Task: estimate the PW91 result for D019 Fe3Ga [P6_3/mmc].
Answer: net magnetic moment 1.57 μB per atom

Q: What does HSE06 give for hexagonal ordered Ge0.5Si0.5C [P-6m2]?
A: The calculated band gap is 2.31 eV.

Task: estimate the MACE-MPA-0 (machine-learned potential) result for rhombohedral AlInS3 [R3c].
Answer: volume 19.8 Å³ per atom

Q: What does r²SCAN give for the B_N defect (site 2 of 3) in monoclinic HfZrTiN3 [C2] (site fraction 1/15)?
A: The substitution energy is 2.23 eV.

Task: estimate the PBE result for the (001) surface of monoclinic Al4GeO8 [C2/m] (22.7-Å-thick slab) (remark: doubtful: it includes the strain energy of another functional's geometry).
Answer: surface energy 1.69 J/m²

Task: estimate the PBE+D3(BJ) result for the Al_Si defect in a sheet of Si2CO2 (site fraction 1/8) (remark: doubtful: it includes the strain energy of another functional's geometry).
Answer: substitution energy 1.06 eV

Measurements on Mg0.25Zn0.75O (alloy, wurtzite, P63mc) find a band gap of 3.8 eV (film, 300 K, optical absorption).
Q: What does r²SCAN give for trigonal ordered Mg0.25Zn0.75O [P3m1]?
A: The calculated widest gap near the Fermi level is 1.624 eV and the calculated gap between filled and empty levels is 1.624 eV.

Q: What does PBE give for the (101) surface of CuAl2-type iron digermanide (3.7-Å-thick slab) (remark: not the ground state)?
A: The work function is 4.29 eV.

Task: estimate the LDA result for the (010) surface of Al5InN6 [C2/m] (4.4 Å film).
Answer: work function 4.62 eV

Task: estimate the PBE+D3(BJ) result for NbTaS3Se [Pm].
Answer: volume 19.5 Å³ per atom

Task: estimate the PBEsol result for the (11-20) surface of rhombohedral RuPdSi4 [R-3m] (4.0-Å-thick slab) (remark: doubtful).
Answer: work function 4.81 eV

Task: estimate the LDA result for the (11-20) surface of hexagonal TiAl (titanium aluminide) [P-6m2] (8.6-Å-thick slab) (remark: doubtful: it includes the strain energy of another functional's geometry).
Answer: surface energy 1.72 J/m²

Q: What does LDA give for triclinic SiGe3N4O2 [P1]?
A: The formation energy is -1.10 eV per atom.

Task: estimate the MACE-MPA-0 (machine-learned potential) result for the N_Ga^0 defect in tetragonal ordered In0.5Ga0.5N [P-4m2] (32-atom cell, chemical potentials of the pure elements).
Answer: formation energy 6.27 eV

Q: What does r²SCAN give for the V_Te^0 defect (site 2 of 2) in a sheet of MoTe2 (molybdenum ditelluride) (supercell size: 36 atoms, chemical potential limit: Te-rich)?
A: The formation energy is 1.86 eV.

When LiF (Fm-3m) is measured, the ionisation energy is 12 eV (approximate value, top of F 2p valence band).
Q: What does HSE06+D3(BJ) give for the (001) surface of LiF [Fm-3m] (17.6 Å film)?
A: The ionization potential is 9.33 eV.

Task: estimate the r²SCAN result for tetragonal NaAlGe [P4/nmm] (remark: doubtful: it includes the strain energy of another functional's geometry).
Answer: formation energy -0.25 eV per atom

Q: What does r²SCAN give for the (101) surface of tetragonal RuCuAl4 [P4/mmm] (13.4-Å-thick slab) (remark: doubtful: it includes the strain energy of another functional's geometry)?
A: The surface energy is 1.27 J/m².

Q: What does LDA give for the P_N defect (site 1 of 4) in rhombohedral Ga2InN3 [R3] (site fraction 1/12) (remark: doubtful: it includes the strain energy of another functional's geometry)?
A: The substitution energy is 1.23 eV.

Task: estimate the PBE result for orthorhombic RbSrCl3 [Cmcm].
Answer: elastic Debye temperature 168.9 K and hole mass (harmonic mean over directions) 1.702 m_e

Q: What does r²SCAN give for the (010) surface of GeSi3 [Pmc21] (6.7 Å film, hydrogen-capped)?
A: The electron affinity is 3.46 eV.

Q: What does PBEsol give for the (010) surface of orthorhombic Al2InGaTe3Se [Immm] (5.8-Å-thick slab)?
A: The work function is 4.11 eV.

Q: What does PET-OMat-S (machine-learned potential) give for the As_Si defect (site 2 of 3) in monoclinic ordered Ge0.7Si0.3 [Cm] (site fraction 1/9)?
A: The substitution energy is 0.24 eV.

Q: What does RPBE give for the Al_Sn defect in tetragonal SnSi2 [I-4m2] (site fraction 1/10) (remark: doubtful: it includes the strain energy of another functional's geometry)?
A: The substitution energy is 0.17 eV.